formula, symmetry, system, theory, remark, result, experiment
hexagonal Ag2O, P-3m1, -, DFT (PBEsol), -, density of electronic states g(E) within roughly 0.2 eV on either side of the Fermi level 0.626 states/eV per atom; ⟨vF⟩ 3.874 10⁵ m/s; isotropically averaged Drude plasma energy 4.838 eV; Drude plasma frequency for light polarized in the basal plane 4.793 eV; Drude ħω_p (c-axis component) 4.925 eV; direction-averaged ρλ 10.12 10⁻¹⁶ Ω m², -
Co2YGe2, "I4/mmm, No. 139", -, DFT (LDA), -, density of electronic states g(E) within roughly 0.2 eV on either side of the Fermi level 0.657 states/eV per atom, -
SnIn2Au, "P-6m2, No. 187", constrained to the AuAg2Sn lattice, DFT (PBEsol), -, density of electronic states g(E) within roughly 0.2 eV on either side of the Fermi level 0.343 states/eV per atom; isotropically averaged Drude plasma energy 9.636 eV; Drude plasma frequency for light polarized in the basal plane 9.598 eV; Drude ħω_p (c-axis component) 9.711 eV; direction-averaged ρλ 7.682 10⁻¹⁶ Ω m²; ρλ perpendicular to the c-axis 7.770 10⁻¹⁶ Ω m², -
NaCl-type LaSe, -, -, r2SCAN+rVV10, -, density of electronic states g(E) within roughly 0.2 eV on either side of the Fermi level 0.590 states/eV per atom; ⟨vF⟩ 7.007 10⁵ m/s, -
MoHfC, "P3m1, No. 156", -, WC, -, density of electronic states g(E) within roughly 0.2 eV on either side of the Fermi level 0.661 states/eV per atom; ⟨vF⟩ 2.197 10⁵ m/s, -
rhombohedral Sb, -, "ε_[1-100] = -1%, uniaxial", PBE+D3(BJ), doubtful, density of electronic states g(E) within roughly 0.2 eV on either side of the Fermi level 0.099 states/eV per atom, -
blue gold (In2Au), -, "under biaxial strain of +3% in the (111) plane, other dimensions fixed", WC+SOC, -, density of electronic states g(E) within roughly 0.2 eV on either side of the Fermi level 0.358 states/eV per atom; ⟨vF⟩ 11.12 10⁵ m/s, -
A15 V3Ge, Pm-3n, -, DFT (PBEsol), -, density of electronic states g(E) within roughly 0.2 eV on either side of the Fermi level 1.468 states/eV per atom, -
PbBaO3, "R3m, No. 160", -, DFT (PBEsol), -, density of electronic states g(E) within roughly 0.2 eV on either side of the Fermi level 0.123 states/eV per atom, -
WSiC2, "P-4m2, No. 115", -, DFT (r2SCAN), -, density of electronic states g(E) within roughly 0.2 eV on either side of the Fermi level 0.445 states/eV per atom, -
AlInNSb, "R3m, No. 160", -, r2SCAN+SOC, -, density of electronic states g(E) within roughly 0.2 eV on either side of the Fermi level 0.161 states/eV per atom, -
hcp Li, -, -, DFT (r2SCAN), -, density of electronic states g(E) within roughly 0.2 eV on either side of the Fermi level 0.456 states/eV per atom; ⟨vF⟩ 8.440 10⁵ m/s; isotropically averaged Drude plasma energy 6.776 eV; Drude plasma frequency for light polarized in the basal plane 6.771 eV; Drude ħω_p (c-axis component) 6.787 eV; direction-averaged ρλ 9.791 10⁻¹⁶ Ω m², "Li (Im-3m): plasma energy 6.4 eV (Drude fit to optical data), plasma energy 6.4 eV (by fitting optical data)"
Y2C, "R-3m, No. 166", under biaxial strain of -3% in the (0001) plane, DFT (r2SCAN), -, density of electronic states g(E) within roughly 0.2 eV on either side of the Fermi level 0.738 states/eV per atom; ⟨vF⟩ 2.648 10⁵ m/s; isotropically averaged Drude plasma energy 2.750 eV; Drude plasma frequency for light polarized in the basal plane 3.106 eV; Drude ħω_p (c-axis component) 1.841 eV; direction-averaged ρλ 18.53 10⁻¹⁶ Ω m², -
ordered Hf0.5Zr0.5C, "R-3m, No. 166", -, DFT (r2SCAN), -, density of electronic states g(E) within roughly 0.2 eV on either side of the Fermi level 0.127 states/eV per atom; isotropically averaged Drude plasma energy 3.448 eV; Drude plasma frequency for light polarized in the basal plane 3.427 eV; Drude ħω_p (c-axis component) 3.488 eV; direction-averaged ρλ 29.60 10⁻¹⁶ Ω m²; ρλ perpendicular to the c-axis 29.93 10⁻¹⁶ Ω m², -
C54 TiSi2, "Fddd, No. 70", under biaxial strain of +2% in the (001) plane, DFT (r2SCAN), -, density of electronic states g(E) within roughly 0.2 eV on either side of the Fermi level 0.342 states/eV per atom; isotropically averaged Drude plasma energy 5.156 eV; direction-averaged ρλ 12.92 10⁻¹⁶ Ω m²; ΔE vs. the undeformed cell 11.28 meV/atom; ⟨σ∥⟩ (tension positive) 6.173 GPa, unstrained TiSi2 (Fddd): plasma energy 4.2 eV (Drude fit to optical constants)
AgLi, "P-6m2, No. 187", -, DFT (r2SCAN), -, density of electronic states g(E) within roughly 0.2 eV on either side of the Fermi level 0.307 states/eV per atom; ⟨vF⟩ 10.56 10⁵ m/s; isotropically averaged Drude plasma energy 7.747 eV; Drude plasma frequency for light polarized in the basal plane 8.069 eV; Drude ħω_p (c-axis component) 7.060 eV; direction-averaged ρλ 9.326 10⁻¹⁶ Ω m², -
hcp Re, P63/mmc, -, WC, -, density of electronic states g(E) within roughly 0.2 eV on either side of the Fermi level 0.781 states/eV per atom; isotropically averaged Drude plasma energy 7.778 eV; Drude plasma frequency for light polarized in the basal plane 7.155 eV; Drude ħω_p (c-axis component) 8.895 eV; direction-averaged ρλ 5.800 10⁻¹⁶ Ω m²; ρλ perpendicular to the c-axis 6.814 10⁻¹⁶ Ω m², -
AlCu3, Pmmm, -, DFT (r2SCAN), -, density of electronic states g(E) within roughly 0.2 eV on either side of the Fermi level 0.273 states/eV per atom; ⟨vF⟩ 10.51 10⁵ m/s; isotropically averaged Drude plasma energy 8.633 eV; direction-averaged ρλ 7.487 10⁻¹⁶ Ω m², -
Hf2Si, "I4/mcm, No. 140", -, DFT (r2SCAN), -, density of electronic states g(E) within roughly 0.2 eV on either side of the Fermi level 0.363 states/eV per atom, -
MoW2, "I4/mmm, No. 139", -, DFT (PBEsol), -, density of electronic states g(E) within roughly 0.2 eV on either side of the Fermi level 0.514 states/eV per atom; ⟨vF⟩ 7.351 10⁵ m/s; isotropically averaged Drude plasma energy 7.863 eV; Drude plasma frequency for light polarized in the basal plane 7.879 eV; Drude ħω_p (c-axis component) 7.831 eV; direction-averaged ρλ 7.376 10⁻¹⁶ Ω m², -
Ni3N, "P6_322, No. 182", -, DFT (r2SCAN), -, density of electronic states g(E) within roughly 0.2 eV on either side of the Fermi level 0.528 states/eV per atom, -
ThCr2Si2-type Pd2LaAs2, -, -, DFT (PBEsol), -, density of electronic states g(E) within roughly 0.2 eV on either side of the Fermi level 0.322 states/eV per atom, -
MnP-type NiSi, "Pnma, No. 62", -, DFT (PBE), -, density of electronic states g(E) within roughly 0.2 eV on either side of the Fermi level 0.259 states/eV per atom, -
B2 RuAl, Pm-3m, -, DFT (PBEsol), -, density of electronic states g(E) within roughly 0.2 eV on either side of the Fermi level 0.773 states/eV per atom; ⟨vF⟩ 5.696 10⁵ m/s; shear modulus (VRH average) 116.5 GPa; Hill-averaged Young's modulus 297.3 GPa; elastic tensor component C11 342.9 GPa; elastic tensor component C12 159.9 GPa, "shear modulus 106 GPa (polycrystal, experimental column of Table 8), Young's modulus 267 GPa"